cubic Cu3Ge4Li8Zn (space group P-43m); r2SCAN+rVV10; minimum plasma energy over polarizations 5.92 eV; middle principal plasma frequency normalised by the highest 1; solar absorption efficiency of a flat surface 34 %; light transmittance τv of a layer of thickness 10 nm under daylight illumination 87 %; quasi-static Q_LSPR (−ε1/ε2) at 633 nm 2.39; spectral reflectance at 633 nm 71 %
orthorhombic bismuthyl iodate (BiO(IO3)) (space group Pca2_1); r2SCAN+rVV10; volume 15 Å^3/atom [experiment: volume 14.96 Å³/atom (296 K, diffraction)]
ScNb3O6 (space group R32); r²SCAN; volume 12 Å^3/atom
In6RuSi2O8 (space group Fm-3m); r2SCANh; formation energy per atom -1.7 eV/atom
TlInGaI3 (space group P21/m); HSE; theoretical direct band gap 2.17 eV
tetragonal SiTiZn3 (space group P4/nmm); r²SCAN; formation energy per atom -0.2 eV/atom
trigonal ordered InAs0.5P0.5 (space group P3m1); r2SCAN+rVV10; ρ_calc 5.21 g/cm3; formation energy ΔEcp relative to the most competing phases 12 meV per atom; cohesion energy 3.32 eV/atom
ZnO (space group F-43m), temperature: 300; Boltzmann equation in r2SCAN; average lattice thermal conductivity at 300 K (r2SCAN) 53.2 W/m-K; 300 K lattice thermal conductivity (LTC) in the lowest-κ direction from r2SCAN Boltzmann transport calculations 53.15 W/m-K; κph anisotropy ratio (max/min, 300 K, r2SCAN-BTE) 1.00; average frequency-normalised phonon linewidth at 300 K (Boltzmann transport, r2SCAN) 0.72 %; r2SCAN BTE coherent share of κ_lat at 300 K 0.50 % [experiment: ZnO (hexagonal, P63mc): thermal conductivity 54 W/(m K) (300 K, mean over crystal axes)]